rutile-type FeO2 by r²SCAN+U → highest magnetic moment on any atom 3.28 Bohr magnetons, magnetization 0.00 T, energy gain of the FM state over the most stable alternative spin configuration -101 meV per magnetic atom
MnFeO3(OH) [C2/m, no. 12] by r²SCAN+rVV10 → E_f -1.7 eV atom⁻¹
ZrNi2Cu [Pmmn, no. 59] by r²SCAN → modulus of rigidity (G) 54 GPa, Young's modulus 148 GPa
CuHf2N3 [Cmcm, no. 63] by HSE → computed energy gap 0.5 eV
Y2NCl3 [C2/c, no. 15] by HSE → magnetization M 0.0 μ_B/atom
SrPb2(PF6)F5 [P1, no. 1] by r²SCAN → density 5.29 g/cc, decomposition energy (negative if stable) 40 meV per atom, cohesion energy 4.35 eV atom⁻¹
Ac2CoMnO6 [C2/m], transition: Curie by r²SCAN+U fit to orders → paramagnetic Curie temperature θ_p by total-energy mapping of magnetic orders 495 K, magnon bandwidth from energy mapping 172 meV, spin stiffness D (fit to magnetic orderings) 222 meV Å²
CoPS [P213, no. 198] by r²SCAN → B_0 159 GPa
KGdTe2 [R-3m, no. 166] by r²SCAN+rVV10 → magnetization M 0.0 μ_B/atom
Sc2Ni3Al4Si6 [I4/mmm, no. 139] by GGA-PBE → E_f -0.5 eV atom⁻¹
Cs5Cu2F8 [Immm, no. 71] by GGA-PBE → highest magnetic moment on any atom 0.67 Bohr magnetons, magnetization 0.03 T, energy gain of the FM state over the most stable alternative spin configuration 0.0 meV per magnetic atom
MnTiBr5 [P-1] by r²SCAN+U+rVV10 → density 4.28 g/cc, decomposition energy (negative if stable) 7 meV per atom
Ba5HTe2F7 [P1, no. 1] by r²SCAN+rVV10 → density 5.20 g/cc, decomposition energy (negative if stable) 108 meV per atom, cohesion energy 4.93 eV atom⁻¹
Ti2Nb3Re2Cu [R-3m, no. 166] by r²SCAN → atomic volume 16 Å³/atom
Fe2O3 [P-31c, no. 163] by HSE → atomic volume 10 Å³/atom; vs measured: Fe2O3 (R-3c): volume 10.06 Å³/atom (diffraction)
Sr3Ga2As4 [C2/c, no. 15] by HSE → computed energy gap 1.4 eV
Pt2ZnAl [P4/mmm, no. 123] by r²SCAN → B_0 198 GPa
Tl4CdI6 [P4/mnc, no. 128] by DD-r²SCANH with spin-orbit coupling → computed energy gap 2.7 eV; vs measured: band gap 2.8 eV (direct)
Hg2SnF6 [P-1] by HSE → computed energy gap 3.5 eV
chalcopyrite LiInSe2 by r²SCAN → density 4.41 g/cc, decomposition energy (negative if stable) -83 meV per atom, cohesion energy 3.31 eV atom⁻¹; vs measured: LiInSe2 (orthorhombic, Pna21): density 4.47 g/cm³
TlLaBr6 [F222, no. 22] by r²SCAN+rVV10 → density 3.45 g/cc, decomposition energy (negative if stable) 124 meV per atom, cohesion energy 3.25 eV atom⁻¹
CsSrThF7 [Amm2, no. 38] by HSE → computed energy gap 7.7 eV
Sr2LuTaO6 [R-3, no. 148] by HSE → magnetization M 0.0 μ_B/atom
PbWO4 [Cmc21] by r²SCANh → E_f -2.0 eV atom⁻¹; vs measured: PbWO4 (I41/a): formation enthalpy -1122 kJ/mol (298 K)
FePdF5 [C2/c, no. 15] by r²SCAN → E_f -2.1 eV atom⁻¹
Na3Cu3As2 [R-3m, no. 166] by GGA-PBE → atomic volume 20 Å³/atom
SiH4 [P21/c, no. 14] by r²SCAN+rVV10 → E_f 0.0 eV atom⁻¹
LiGaH4 [C2/c, no. 15] by r²SCAN → E_f -0.1 eV atom⁻¹
MoP3S2 [P-3m1, no. 164] by r²SCAN, of the electrons alone, at long wavelengths → refr. index 3.308, optical birefringence 1.165
Bi2Ge2PoTe4 [P3m1, no. 156] by r²SCAN+D4 → computed minimum vertical gap of the isolated monolayer minus its band gap 0.10 eV, ionisation energy of a free-standing layer 4.74 eV, vacuum level offset ΔE_vac between the two sides of an isolated layer 1.24 eV, computed band gap increase from bulk to freestanding monolayer 0.09 eV, isolated-layer net areal moment density m/A 0 μB per nm²
NaSbS2 [Pc, no. 7] by HSE → computed energy gap 1.2 eV; vs measured: NaSbS2 (monoclinic, C2/c): band gap 1.73 eV (powder, 300 K, UV-Vis diffuse reflectance)
RaBaFeWO6 [I-4m2] by r²SCAN → atomic volume 14 Å³/atom